DFT-HSE06 predicts that Zn_Al in 3R-copper aluminum oxide (on 1 of 7 sublattice sites) (remark: doubtful: it includes the strain energy of another functional's geometry) has a substitution energy of 5.35 eV. OFR2 predicts that rhombohedral MoTa2HfC3 (R3m) has a density of electronic states g(E) within roughly 0.4 eV on either side of the Fermi level of 0.292 states/eV per atom. Experimentally, PtO2 (P-3m1) has a band gap of 1.8 eV (nanostructure, quoted from Jin et al.). HSE12 predicts that alpha-platinum dioxide (P-3m1) has a calculated band gap of 3.39 eV. SOGGA predicts that a neutral S vacancy (site 5 of 8) in a sheet of HfNbSn2S8 (36-atom cell, from the pure elements) (remark: doubtful: it includes the strain energy of another functional's geometry) has a ΔEf of 1.78 eV. PBEsol+D3(BJ) gives Pb_In (6-fold site) in monoclinic ordered In0.5Ga0.5S0.75Te0.25 (Pm) (on 1 of 8 sublattice sites) a total spin magnetic moment of the cell of 0.996 μB and a maximum atom-resolved spin moment of 0.230 μB. SG4 gives a two-dimensional crystal of monoclinic MoW2S4Te2 (Cm) (2-layer) (remark: doubtful) an electron band mass of 0.64 m_e. DFT-PBEsol gives neutral Va_Te (site 9 of 10) in triclinic ordered Mg0.1Cd0.1Zn0.8Te (P1) (supercell size: 40 atoms, reference: pure elements) a ΔEf of 2.97 eV. DFT-HSE06 gives Hf_Sr in orthorhombic Al4NiPt3Sr2 (C222) (on 1 of 6 sublattice sites) a substitution energy of 0.77 eV. DFT-HSE06 predicts that Ca2ZnNAs (P21/m) has a cell parameter a of 6.736 Å, a lattice constant b of 3.846 Å, a length of lattice vector c of 8.008 Å, a theoretical density of 3.933 g cm⁻³, a mean nearest-neighbour distance of 2.214 Å and an angle between the a and c axes of the conventional cell of 107.4 deg. DFT-r2SCAN gives the (010) surface of Co3NiCu3 (Imm2) (8.7 Å film) a surface energy per unit area of 2.15 J/m^2. DFT-r2SCAN predicts that neutral Va_Cu in trigonal In3CuAg4 (P3m1) (32-atom supercell) (remark: doubtful) has a density of electronic states g(E) within roughly 0.4 eV on either side of the Fermi level of 0.284 states/eV per atom. DFT-r2SCAN gives orthorhombic AgCo2Sc5 (Fmmm) a density of electronic states g(E) within roughly 0.4 eV on either side of the Fermi level of 0.946 states/eV per atom. DD-r²SCANH predicts that Ga_Al (site 2 of 3) in triclinic ordered In0.25Al0.75P0.75As0.25 (P1) (on 1 of 12 sublattice sites) has a calculated largest Eg near the Fermi energy of 2.404 eV and a calculated highest occupied to lowest unoccupied eigenvalue gap of 2.404 eV. evGW0@r²SCAN predicts that neutral O_i in trigonal ordered Sc0.375In0.375Al0.25N (P3m1) (32-atom supercell) has a calculated largest Eg near the Fermi energy of 2.503 eV and a calculated highest occupied to lowest unoccupied eigenvalue gap of 2.503 eV. DFT-r2SCAN predicts that a (11-20) slab of hexagonal SnInSc4C2 (P-6m2) (6.6-Å-thick slab) has a surface energy per unit area of 1.46 J/m^2. WC gives a neutral Li vacancy in RbLiCdS2 (I-4m2) (25-atom cell, from the pure elements) (remark: doubtful: it includes the strain energy of another functional's geometry) a ΔEf of 3.13 eV.